Calculated properties

PBEsol+DMFT gives a (001)-oriented Ni<sub>2</sub>PdP surface in Cmcm (9.7 Å film) a theoretical band gap of 0.00 eV.
DFT-LDA predicts that the (010) surface of FeCoNi3 in Cmcm (17.3 Å film) has a theoretical band gap of 0.00 eV.
HISS gives a (110)-oriented film of ScRbO<sub>2</sub> (about 10 Å thick (on the ordered crystal's own axes), with K for the outermost Rb) a theoretical band gap of 4.68 eV.
DFT (PBEsol) predicts that the (10-10) surface of Ta2W9Mo in P-3m1 (7.8 Å film) has a theoretical band gap of 0.00 eV.
LDA+SOC predicts that Hf2Cu2GeSiSb2 in P-4m2 has a theoretical band gap of 0.00 eV.
BEEF-vdW gives a (101)-oriented AgZr<sub>4</sub> surface in I4/m (3.6 Å film) a theoretical band gap of 0.00 eV.
DFT (PBEsol) predicts that a (10-11)-oriented strontium metatantalate surface in P-31m (10.4 Å film) has a theoretical band gap of 4.31 eV. In the lab, bulk SrTa2O6 (Pnma) shows a band gap of 4.4 eV (powder, diffuse-reflection absorption spectroscopy).
DFT (PBEsol) gives a (100)-oriented Ga<sub>3</sub>ZnCa surface in I4mm (6.2 Å film) a theoretical band gap of 0.00 eV.
DFT (r2SCAN) gives TiCu2 in Cmcm a theoretical band gap of 0.00 eV.
hybrid DFT (HSE06) gives SnNiNb in F-43m a theoretical band gap of 0.00 eV.
r²SCAN+rVV10 predicts that the (100) surface of Zr3FeCu in C2/m (3.9 Å film) has a theoretical band gap of 0.00 eV.
optB88-vdW predicts that WSiGe in P3212 has a theoretical band gap of 0.00 eV.